{"formula": "rhombohedral ZnTiCSe", "sg": "R3m, #160", "xc": "SevenNet-l3i5 (machine-learned potential)", "bulk modulus B [GPa]": 46}
{"formula": "rhombohedral MgGeN2", "sg": "R3m, #160", "xc": "MACE-MPA-0+D3(BJ) (machine-learned potential)", "bulk modulus B [GPa]": 131}
{"formula": "trigonal intermetallic AuNiSn2", "sg": "P-31m, #162", "xc": "MACE-MPA-0 (machine-learned potential)", "bulk modulus B [GPa]": 86}
{"formula": "orthorhombic ordered ZrSe0.5S0.5", "sg": "Imm2, #44", "xc": "GFN1-xTB (tight binding)", "bulk modulus B [GPa]": 59}
{"formula": "Sr2ZrPbO6", "sg": "P4/mmm", "xc": "WC", "bulk modulus B [GPa]": 141}
{"formula": "trigonal scandium copper indium oxide (ScCu2InO4)", "sg": "P312, #149", "xc": "SevenNet-0 (machine-learned potential)", "bulk modulus B [GPa]": 129}
{"formula": "rhombohedral ordered Ta0.5Nb1.5CN", "sg": "R-3m, #166", "xc": "MACE-MPA-0 (machine-learned potential)", "bulk modulus B [GPa]": 340}
{"formula": "InGaS2", "sg": "P-3m1", "xc": "PET-OMAD-S+D3(BJ) (machine-learned potential)", "bulk modulus B [GPa]": 39}
{"formula": "orthorhombic ordered Sc0.8In0.2N", "sg": "Immm, #71", "xc": "SevenNet-0 (machine-learned potential)", "bulk modulus B [GPa]": 189}
{"formula": "cubic bismuth fluoride (BiF3)", "sg": "Pm-3m, #221", "xc": "PBEsol", "bulk modulus B [GPa]": 69}
{"formula": "monoclinic ordered Hf0.6Zr0.4N", "sg": "C2/m, #12", "xc": "PET-MAD-S 1.6 (machine-learned potential)", "bulk modulus B [GPa]": 219}
{"formula": "2H-AlN", "xc": "LDA", "bulk modulus B [GPa]": 205, "experimental value": "bulk modulus = 202 GPa (wurtzite)"}
{"formula": "Ni", "sg": "Fm-3m", "xc": "rev-vdW-DF2", "bulk modulus B [GPa]": 208, "experimental value": "bulk modulus = 183 GPa (fcc, polycrystal)"}
{"formula": "hexagonal ordered In0.5Ga0.5Se", "sg": "P-6m2, #187", "xc": "PBE+D3(BJ)", "bulk modulus B [GPa]": 29}
{"formula": "ZrAg", "sg": "P4/mmm", "xc": "PET-MAD-S 1.6 (machine-learned potential)", "bulk modulus B [GPa]": 105}
{"formula": "cubic intermetallic PdCd3", "sg": "Pm-3m, #221", "xc": "PET-MAD-S 1.6 (machine-learned potential)", "bulk modulus B [GPa]": 85}
{"formula": "monoclinic tin silicide (SnSi2)", "sg": "Cm, #8", "case": "fixed GeSi2 cell", "xc": "PBEsol", "bulk modulus B [GPa]": 102}
{"formula": "ScLuO3", "sg": "P-3m1", "xc": "PBEsol", "bulk modulus B [GPa]": 176}
{"formula": "rhombohedral Al2PBr", "sg": "R3m, #160", "case": "fixed Ga2PBr cell", "xc": "PBE+D3(BJ)", "bulk modulus B [GPa]": 23}
{"formula": "tetragonal Sc2PCl3", "sg": "P4/mmm, #123", "xc": "PET-MAD-S 1.6 (machine-learned potential)", "bulk modulus B [GPa]": 67}
{"formula": "tetragonal scandium yttrium nitride (ScYN2)", "sg": "P4/mmm, #123", "xc": "RPBE", "bulk modulus B [GPa]": 166}
{"formula": "trigonal In3PSb2", "sg": "P3m1, #156", "xc": "PBE", "bulk modulus B [GPa]": 42}
{"formula": "trigonal copper zinc oxide (CuZnO2)", "sg": "P3m1, #156", "xc": "SevenNet-0 (machine-learned potential)", "bulk modulus B [GPa]": 123}
{"formula": "cubic ordered Cd0.25Hg0.75Te", "sg": "P-43m, #215", "xc": "Stillinger-Weber (force field)", "bulk modulus B [GPa]": 42}
{"formula": "cubic BaSnO3", "sg": "Pm-3m", "xc": "PBEsol", "remark": "doubtful: two programs disagree under PBEsol", "bulk modulus B [GPa]": 151, "experimental value": "bulk modulus = 145.87 GPa (ceramic, 298 K, 95% dense, derived from measured E and G)"}
{"formula": "trigonal calcium magnesium antimonide (CaMg2Sb2)", "sg": "P-3m1, #164", "xc": "WC", "bulk modulus B [GPa]": 42}
{"formula": "trigonal Mo2HfCN2", "sg": "P3m1, #156", "xc": "PET-OMAD-S (machine-learned potential)", "bulk modulus B [GPa]": 302}
{"formula": "tetragonal PbTiO3", "sg": "P4mm", "xc": "LDA", "bulk modulus B [GPa]": 107, "experimental value": "bulk modulus = 82.4 GPa (tetragonal perovskite, 298 K, Birch-Murnaghan fit with K0' fixed at 4, high-pressure X-ray diffraction)"}
{"formula": "tetragonal ordered Cd0.5Hg0.5Te", "sg": "P-4m2, #115", "xc": "PBE+D3", "bulk modulus B [GPa]": 51}
{"formula": "hexagonal hafnium tantalum aluminum carbide (HfTaAl3C4)", "sg": "P-6m2, #187", "xc": "PET-OMat-S (machine-learned potential)", "bulk modulus B [GPa]": 199}
{"formula": "cubic Co", "sg": "Fm-3m, #225", "xc": "r²SCAN", "bulk modulus B [GPa]": 212, "experimental value": "bulk modulus = 182 GPa (300 K)"}
{"formula": "tetragonal SnCuPF", "sg": "P4/mmm, #123", "xc": "PET-MAD-S 1.6 (machine-learned potential)", "bulk modulus B [GPa]": 73}